Calculated properties

AlSrSiH [P3m1] by LDA => atomic volume 17.9 A^3/atom
HfTa3C4 [P4/mmm] by PET-OMAD-S (machine-learned potential) => atomic volume 11.2 A^3/atom
body-centered tetragonal indium by PET-OMAD-S (machine-learned potential) (remark: doubtful) => atomic volume 25.6 A^3/atom; vs measured: volume = 26.02 Å³/atom (diffraction)
MgSr3O4 [Pm-3m] by GGA-PBE => atomic volume 16.2 A^3/atom